crystal, space group, case, method, remark, result, experimental value
Sc2Ni2Sn, P4/mbm, "+1.5% uniaxial strain along [001], other dimensions held", PBE, -, electronic density of states near the Fermi level (within about 0.2 eV) 0.725 states/eV per atom; E_strain 1.464 meV per atom; stress along the uniaxial loading direction (positive for tension) 1.917 GPa, -
NiPt, R-3m, -, AM05, -, mean atomic volume 12.9 Å³ per atom, -
CsKHfF6, "P3m1, trigonal", lattice fixed to that of CsRbHfF6, GW (G₀W₀@PBE), -, computed smallest direct gap 10.52 eV, -
PtNiAl3, "P3m1, trigonal", "uniaxially strained by +1.6% along [1-100], zero transverse strain", MACE-MPA-0 (machine-learned potential), -, E_strain 2.633 meV per atom; stress along the uniaxial loading direction (positive for tension) 3.419 GPa, -
GeSc2SeTe3, -, 2D sheet, RPBE, doubtful, workfunction 3.95 eV, -
ordered TiSi0.75Ge0.25, "Cmmm, orthorhombic", "+1.2% shear, axes [010] and [001]", PBEsol, -, computed VBM–CBM gap 0.00 eV, -
Ga7P3Sb4, "R3m, rhombohedral", +1% axial strain in the [0001] direction, PBEsol, -, mean lateral strain ε_lat -0.198 %, -
ordered GaP0.25As0.75, "Amm2, orthorhombic", lattice fixed to that of In4PAs3, PBEsol, without LO-TO splitting, highest optical phonon frequency at Γ 246 cm^-1, -
Ba2SrIrO6, "Fm-3m, cubic", -, PBEsol, not the ground state; doubtful, magnetic moment per atom 0.26 Bohr magnetons per atom, -
BaSrRu2O6, "Imm2, orthorhombic", +1.5% axial strain in the [010] direction, PBEsol, -, electronic density of states near the Fermi level (within about 0.2 eV) 0.512 states/eV per atom; spin polarization near the Fermi level -13.47 %; max. atomic spin moment ms 1.138 μB; E_strain 2.043 meV per atom; stress along the uniaxial loading direction (positive for tension) 3.616 GPa, -
In2Ga2AlAs5, R3m, -, PET-MAD-S 1.6 (machine-learned potential), -, Voigt–Reuss–Hill shear modulus 33.04 GPa; modulus of elasticity (Hill average) 83.84 GPa; elastic stiffness c11 108.1 GPa; elastic stiffness c12 38.23 GPa; elastic stiffness c13 31.75 GPa; elastic stiffness c33 124.4 GPa, -
NbWS2Se2, -, "2D sheet, under an in-plane biaxial strain of +0.75%", LDA, doubtful, workfunction 5.56 eV, -
WPtS4, "P2/m, monoclinic", -, LDA, -, electronic density of states near the Fermi level (within about 0.2 eV) 0.464 states/eV per atom, -
NaMgSb, "P4/nmm, tetragonal", "-3.6% (001) biaxial strain, out-of-plane dimension fixed", PBE, -, lowest zone-center optical phonon frequency (negative if imaginary) 74.93 cm^-1, -
B1 tantalum(IV) carbide, -, -, r2SCAN+D3(BJ)-ATM, -, electronic density of states near the Fermi level (within about 0.2 eV) 0.302 states/eV per atom; Fermi velocity averaged over the Fermi surface 10.04 10⁵ m/s, -
Li2Be2SiS, P4mm, -, PBE, doubtful, conduction-band effective mass 0.56 m_0, -
Ga2AlN3, "P3m1, trigonal", (0001)-plane biaxial strain: +0.5%, PBE, -, computed VBM–CBM gap 2.16 eV, "Ga2AlN3 (alloy, P63mc): band gap = 4.09 eV (film, photoluminescence peak)"
BiSb3Se3Te3, "R3m, rhombohedral", "-2.25% (001) biaxial strain, out-of-plane dimension fixed", PET-OMAD-S+D3(BJ) (machine-learned potential), -, E_strain 9.549 meV per atom; average of the two in-plane principal stresses (tension taken as positive) -2.615 GPa, -
HfPtSe4, "P-3m1, trigonal", (0001)-plane biaxial strain: -2.25%, rev-vdW-DF2, -, unit-cell edge length a 3.652 Å; lattice constant c 11.76 Å; theoretical density 8.427 g/cc; mean nearest-neighbour (NN) spacing 2.585 Å; shortest bond length from Pt to its first coordination sphere 2.511 Å; maximum first-shell bond length around platinum 2.511 Å, -
Cu3Ni, "I4/mmm, tetragonal", +2% axial strain in the [100] direction, LDA, -, mean atomic volume 10.8 Å³ per atom, -
In4PAs3, Cmm2, "+3.6% biaxial strain in the (100) plane, other dimensions held", GFN1-xTB (tight binding), -, lowest zone-center optical phonon frequency (negative if imaginary) 39.93 cm^-1, -
Hg4SnSeTe4, R3m, -, PET-OMAD-S (machine-learned potential), -, formation enthalpy -0.14 eV per atom, -
Fe2Ni, Cmmm, -, SevenNet-l3i5 (machine-learned potential), -, energy relative to the ordered I4/mmm structure -46.01 meV per atom, -
ordered In0.25Ga0.75Te, "P3m1, trigonal", +2% axial strain in the [1-100] direction, PBE+D3(BJ), -, mean atomic volume 31.4 Å³ per atom, -